{"compound": "CSi2", "space_group": "I4_1/amd", "method": "GFN1-xTB (tight binding)", "volume [Å³/atom]": 14.4}
{"compound": "In2SrF4", "space_group": "I4/mmm", "method": "LDA", "volume [Å³/atom]": 17.0}
{"compound": "Au2CdGeSe2S2", "space_group": "P1", "method": "MACE-MPA-0 (machine-learned potential)", "volume [Å³/atom]": 26.5}
{"compound": "YSc2Al3N6", "space_group": "P3m1", "method": "LDA", "volume [Å³/atom]": 10.0}
{"compound": "CuSn", "space_group": "P2_1/m", "method": "r2SCAN", "volume [Å³/atom]": 18.2, "experimental value": "CuSn (P63/mmc): volume 19.33 Å³/atom (diffraction)"}
{"compound": "Na2SrSnS4", "space_group": "I-42m", "method": "SevenNet-0+D3(BJ) (machine-learned potential)", "volume [Å³/atom]": 22.3, "experimental value": "Na2SrSnS4 (R3c): volume 24.32 Å³/atom (296 K, diffraction)"}
{"compound": "NbTi4Mo", "space_group": "P3m1", "method": "r2SCAN", "volume [Å³/atom]": 16.7}
{"compound": "Ti2Se3", "space_group": "R-3c", "method": "LDA", "volume [Å³/atom]": 19.3}
{"compound": "CuAgGeSeTe2", "space_group": "P21", "method": "PET-OMat-S (machine-learned potential)", "volume [Å³/atom]": 27.9}
{"compound": "TaRu2Ag", "space_group": "I-4m2", "method": "LDA", "volume [Å³/atom]": 14.6}
{"compound": "WMoC2", "space_group": "P-6", "method": "r2SCAN", "volume [Å³/atom]": 11.1}
{"compound": "Sc3Hf2AlRh6", "space_group": "Immm", "method": "r2SCAN", "volume [Å³/atom]": 16.3}